Calculated properties

NiFe2VO6 (space group Pc) by DFT-r2SCAN → maximum magnetic moment on an individual atom 3.74 μB, saturation magnetisation μ_0M_s 0.00 T, energy advantage of parallel spin alignment over the best alternative arrangement -170 meV per magnetic atom
HfS₂Se (space group No. 6) by HSE06+D3 → magnetic moment per atom 0.00 μB/atom
ZrFe6Sn6 (space group P6/mmm) by DFT-r2SCAN → ρ_calc 8.50 g/cm³, ΔE vs. competing phases 59 meV/atom, atomization energy per atom 4.14 eV atom⁻¹, total density of states (TDOS) at E_F 0.23 per eV per atom
Al by DFT-PBE → average volume per atom 16.5 Å3/atom; vs measured: volume = 16.41 Å³/atom (diffraction)